First-principles data

Sr3Fe2O7 [I4/mmm]
functional: r2SCAN
formation energy: -2.4 eV atom⁻¹

AuK2RbSi4 [No. 115]
functional: r2SCAN+rVV10
compression modulus: 24 GPa

CuSrTeF [No. 129]
functional: r2SCAN
mass density: 5.98 g/cc
E_compound − E_competing phases: 6 meV/atom
cohesive energy (E_coh): 4.33 eV atom⁻¹

iron tetrafluoride [No. 139]
functional: r2SCAN linear response, Monte Carlo
T_N (linear response): 41 K

BeMgBaP2 [No. 156]
functional: diffusion Monte Carlo on cohesion (with LDA's fixed nodes, against r2SCAN)
cohesive energy correction ΔE_coh from diffusion quantum Monte Carlo: -0.20 eV atom⁻¹

KCsP4O11 [No. 5]
functional: r2SCAN
calculated electronic band gap: 5.6 eV

VFeF6 [No. 148], start: r²SCAN
functional: DFT (r2SCAN)
r²SCAN bandgap before the G₀W₀ correction: 0.39 eV

Os2Ta3YB4 [No. 47]
functional: PBE
magnetization M: 0.0 μB/atom

ZrEuN2 [No. 227]
functional: r2SCAN
rigidity modulus: 128 GPa
Young modulus: 311 GPa

BiAg3S3 [No. 161]
functional: HSE06
calculated electronic band gap: 1.6 eV

BeSbF5 [No. 14]
functional: r2SCAN+rVV10
mass density: 3.89 g/cc
E_compound − E_competing phases: 32 meV/atom
cohesive energy (E_coh): 4.50 eV atom⁻¹

CsP2N3F2 [No. 31]
functional: r2SCAN
formation energy: -1.5 eV atom⁻¹

Zn2Fe5P [No. 140]
functional: r2SCAN
formation energy: 0.0 eV atom⁻¹

SrBe9O10 [R3]
functional: r2SCAN
mass density: 3.17 g/cc
E_compound − E_competing phases: 101 meV/atom
cohesive energy (E_coh): 6.10 eV atom⁻¹

potassium hexafluorotantalate [No. 132]
functional: DD-r2SCANH with spin-orbit coupling
calculated electronic band gap: 12.5 eV

RbMg2Zn2As3 [R-3m]
functional: HSE06
calculated electronic band gap: 1.4 eV

NaFeSe2 [C2/c]
functional: r2SCAN
atomic volume: 25 A^3/atom

RbScTe2 [R-3m]
functional: r2SCAN
mass density: 4.67 g/cc
cohesive energy (E_coh): 3.80 eV atom⁻¹

CeRuOs [Imma]
functional: r2SCAN
mass density: 13.22 g/cc
E_compound − E_competing phases: 73 meV/atom
cohesive energy (E_coh): 6.39 eV atom⁻¹
DOS at the Fermi level: 1.16 per eV per atom

FeBiO4 [No. 109]
functional: a study of an altermagnet's splitting in HSE06 (with r2SCAN+U's k-mesh correction)
remark: from a coarse k-mesh
average altermagnetic spin splitting (HSE06): 0.122 eV

MnCoBa2O6 [No. 51]
functional: r2SCAN+U
magnetization M: 0.0 μB/atom

MoK3SbF5 [No. 2]
functional: r2SCAN+U
formation energy: -2.5 eV atom⁻¹

Li3TaS4 [Pmn21]
functional: HSE06
calculated electronic band gap: 2.4 eV

Ag2NaCsTe2 [No. 187], gap: HSE06, wavelength: 589, thickness: 500
functional: an independent-particle absorption spectrum (r2SCAN+rVV10, shifted to HSE06's gap)
calculated absorption onset relative to the band gap: 0.24 eV
variation of the optical absorption onset with polarisation: 1.06 eV
linear absorption coefficient at a wavelength of 589 nm: 8.16 per μm
photovoltaic efficiency limit for an absorber thickness of 500 nm: 25.5 %
n at 589 nm: 2.84
Δn at 589 nm: 0.495

Al3Fe4Mn [No. 123]
functional: PBEsol
mass density: 6.71 g/cc
DOS at the Fermi level: 1.03 per eV per atom

GaScLa2O6 [No. 148]
functional: r2SCAN
mass density: 6.48 g/cc
E_compound − E_competing phases: 17 meV/atom
cohesive energy (E_coh): 6.57 eV atom⁻¹

HgBiO2Br [No. 15]
functional: r2SCAN+rVV10
formation energy: -0.9 eV atom⁻¹

spiroffite (Mn2Te3O8)
functional: r2SCAN+U
atomic volume: 16 A^3/atom
experiment: volume 15.67 Å³/atom (diffraction)

Na2YbCdSb2 [Pmc21]
functional: r2SCAN+rVV10
formation energy: -0.7 eV atom⁻¹

rhombohedral perovskite cesium germanium chloride, gap: G0W0, wavelength: 589, thickness: 500
functional: r2SCAN+rVV10 with independent particles and G0W0's gap, at long wavelengths
zero-frequency IPA refractive index n(0): 1.91
long-wavelength birefringence in the independent-particle approximation: 0.033

TcMnCa2O6 [No. 12]
functional: r2SCAN
formation energy: -2.5 eV atom⁻¹

antiperovskite SnCo3N, double counting: fixed, kelvin: 600
functional: PBEsol+DMFT at 600 K with a fixed double counting
share of the density of states projected onto magnetic ions at the poorer gap edge in dynamical mean-field theory (0 if there is no gap or a wide band sets it): 0.0 %
DMFT lasting moment m averaged over the Co sites: 0.4 Bohr magnetons